As measured, TiO2 (Pbca) has a = 5.138 Å (single crystal, 298 K, single-crystal X-ray diffraction, on the paper's own axes). As measured, unstrained TiO2 (brookite, Pbca) has a density of 4.133 g/cm³ (298 K, calculated from X-ray cell). With DFT-PBEsol, we obtain for brookite TiO2 (Pbca) (+0.5% biaxial strain in the (001) plane) an a-axis lattice constant of 5.141 Å, a lattice parameter b of 9.219 Å, a unit cell dimension c of 5.418 Å, a density ρ of 4.131 g/cc, a nearest-neighbor distance averaged over all atoms of 1.879 Å and a minimum first-shell coordination distance d_min of O of 1.859 Å.

With MACE-MPA-0 (machine-learned potential), we obtain for ordered HfS1.75Se0.25 (R3m) a polycrystalline shear modulus in the Voigt-Reuss-Hill approximation of 26.59 GPa, a Hill-averaged Young's modulus of 65.72 GPa, a second-order elastic constant C11 of 77.89 GPa, a second-order elastic constant C12 of 22.50 GPa, a second-order elastic constant C13 of 21.33 GPa and a second-order elastic constant C33 of 87.36 GPa.

With GW (G0W0@LDA), we obtain for CsAuTe (Pmma) (under biaxial strain of -3.6% in the (001) plane) a calculated direct band gap of 1.779 eV.

With DFT (LDA), we obtain for GeSc2SeTe3 (Imm2) a ΔHf of -0.93 eV atom⁻¹.

With MACE-MPA-0 (machine-learned potential), we obtain for NbZrSi2O8 (I-4m2) a second-order elastic constant C44 of 89.25 GPa.

In experiments on CoAl (Pm-3m), the band gap is 0 eV (metallic, no gap). Calculations on B2 CoAl with LAK yield a calculated energy band gap of 0.00 eV.

Calculations on SrCd2Sb2 (P-3m1) (+0.75% biaxial strain in the (10-10) plane) with PET-OMat-S (machine-learned potential) yield a strain energy of 0.707 meV atom⁻¹ and an average in-plane stress (σxx + σyy)/2 (tensile > 0) of 0.483 GPa.

With DFT-PBE, we obtain for MgZn2-type TiZn2 a magnetic moment per atom of 0.41 μB/atom.